DFT results

BaLa2Ir2H12Te (C2/m) | r2SCAN | computed band gap: 2.0 eV
Cs2GeTeSe2 (C2/m) | HSE06 | computed band gap: 1.6 eV
LaDyO3 (Pnma) | r²SCAN+rVV10 (remark: 4f levels left out) | computed band gap: 5.0 eV
Ag2ZnBe3Al2Te8 (P-4) | HSE06 | computed band gap: 2.5 eV
BaSnN2 (P2_12_12_1) | HSE06 | computed band gap: 2.6 eV
ordered In0.5Ga0.5N (Pna2_1) | HSE06 | computed band gap: 1.8 eV; vs experiment: In0.5Ga0.5N (alloy, wurtzite, P63mc): band gap = 1.75 eV (film, 295 K, optical absorption)
Ta28O33 (Amm2) | r2SCAN | computed band gap: 0.0 eV
Bi14Mo5O36 (C2) | HSE06 | computed band gap: 3.6 eV
Y2CoOs3Si4 (P-4m2) | r2SCAN | computed band gap: 0.0 eV
AlAs2O6 (P63) | DD-RSH-CAM with spin-orbit coupling | computed band gap: 6.9 eV
RbHfAsSe (R3m) | HSE06 | computed band gap: 1.1 eV
UB6O12 (R-3) | HSE06 | computed band gap: 3.8 eV
Cs3SiB11H2 (Cmcm) | HSE06 | computed band gap: 0.8 eV
Cs2Mg2W3O12 (P2_13) | HSE06 | computed band gap: 6.4 eV
Ca2AlTaO6 (R3) | HSE06 | computed band gap: 6.1 eV
Mg7Cd8Zn16SnTe32 (P1) | HSEsol | computed band gap: 1.2 eV
Zr2ON2 (P-3m1) | DD-r²SCANH with spin-orbit coupling | computed band gap: 2.6 eV
Ba2O(O2) (P4/nmm), start: r²SCAN | GW (G0W0 from r²SCAN) | computed band gap: 3.5 eV
ordered Ga0.5Al0.5F3 (R-3) | DD-r²SCANH with spin-orbit coupling | computed band gap: 13.1 eV
InGa5Se4S2 (Cm) | r²SCAN+rVV10 | computed band gap: 1.7 eV
Ta3Ga2C2 (P6_3/mmc) | r2SCAN | computed band gap: 0.0 eV
ordered In0.875Al0.125As (C2) | r²SCAN+rVV10 | computed band gap: 0.4 eV
Zn2As2O7 (C2/c) | HSE06 | computed band gap: 4.2 eV
Ag15CuNbP15N32 (I-4) | r²SCANh | computed band gap: 2.3 eV